[PET-OMat-S (machine-learned potential)] Cu2TiSe3 in C2/m: volume = 20 Å³/atom
[HSE06 hybrid DFT] ScPdAg in Cmcm: volume = 18 Å³/atom
[HSE06 hybrid DFT] Zr3B4 in Immm: volume = 12 Å³/atom
[DFT (PBEsol)] In in R-3m: volume = 26 Å³/atom; vs experiment: In (I4/mmm): volume 26.14 Å³/atom (diffraction)
[vdW-DF2] Cr3MnSn2 in P4mm: volume = 15 Å³/atom
[HSE06 hybrid DFT] LaAg4In in F-43m: volume = 21 Å³/atom
[DFT (PBEsol)] SrAgO2 in P4/mmm, -0.8% uniaxial strain along [001]: volume = 14 Å³/atom
[AM05] Pt3IrSi2 in P-4m2: volume = 15 Å³/atom